DFT results

* AuInSe2 (Ibam): r2SCAN+rVV10 total magnetic moment per atom 0.00 μB/atom
* α-germanium selenide (Pnma, No. 62): HSE06 computed E_gap 1.38 eV [measured: band gap = 1.2 eV (optical)]
* ZrTiSi2 (Pmn2_1, No. 31): PBEsol mean energy for a set of vacant lattice sites 2.50 eV
* Gd3AlO6 (110) (Cmc2_1, No. 36): band alignment (HSE06, as a correction to r2SCAN) ΔEc relative to InP (HSE06) 4.06 eV, hole barrier height Φh from InP (HSE06) 0.40 eV, HSE06 barrier min(Φe, Φh) for injection from InP at the most stable surface 0.40 eV
* Mg2ZnO3 (P-3m1, No. 164): HSE06 computed E_gap 4.99 eV
* SrRh (R-3m, No. 166): r2SCAN (remark: the magnetic order is undecided) total magnetic moment per atom 0.00 μB/atom
* CoTaO4 (C2/m, No. 12), ISPIN = 1: r2SCAN+rVV10 formation energy -2.33 eV per atom
* α-strontium cyanamide (111): r2SCAN+rVV10 surface energy per unit area 0.69 J m-2
* CaScBi (I4/mmm, No. 139): r2SCAN+rVV10 (remark: the magnetic order is undecided) maximum local magnetic moment 0.54 Bohr magnetons, saturation magnetisation μ_0M_s 0.11 T, magnitude of the spin polarization at the Fermi level 54 %, min(E_non-FM) − EFM 1 meV per magnetic atom
* Cu2PSe3 (Pnnm, No. 58): r2SCAN+rVV10 ⟨γ⟩_Wulff 0.29 J m-2, Wulff area fraction of the main facet family 69 %, flatness of the minimum-surface-energy crystal shape 1.37, elongation of the equilibrium crystal habit 1.92, equilibrium crystal shape (ECS) sphericity Ψ 0.81, 5 nm particle formation energy -0.112 eV per atom
* KCuSe (P6_3/mmc, No. 194): HSEsol computed minimum direct energy gap 1.33 eV, mass per unit volume 4.26 g cm⁻³, decomposition energy (negative if stable) -29 meV/atom
* Li13Sn5 (P-3m1, No. 164): a learned potential, on slabs that it relaxed and DFT didn't weighted surface energy ⟨γ⟩ from the Wulff construction (slabs optimised with an ML potential, not with DFT) 0.69 J m-2, fractional contribution of the dominant facet family to the Wulff surface area, using MLFF-relaxed rather than DFT-relaxed slabs 38 %, flatness of the equilibrium crystal shape from slabs relaxed with a machine-learning potential rather than DFT 1.109, equilibrium crystal shape (ECS) elongation from MLFF-relaxed slabs without DFT relaxation 1, Wulff shape sphericity (MLIP-relaxed slabs, no DFT relaxation) 0.92
* Aurivillius-phase SrBi2Ta2O9 (Cmc21), Zr on Ta's site: r2SCAN, against HSE06's band edges depth of the donor charge transition level from the CBM 2.95 eV, depth ΔE of the deepest defect level from the closer of Ec and Ev 0.80 eV, energy of the defect's acceptor level (E_VBM = 0) 0.80 eV
* LuAuAl (P-62m, No. 189): PBEsol mass per unit volume 11.35 g cm⁻³, decomposition energy (negative if stable) -79 meV/atom, electronic density of states at the Fermi level N(EF) 0.52 per eV per atom
* Fe3Co4Al (001) (P4/mmm, No. 123): RPBE surface energy per unit area 2.24 J m-2
* GdAsTe (Pnma, No. 62): r2SCAN V/N 26.0 Å^3/atom [measured: volume = 25.32 Å³/atom (153 K, diffraction)]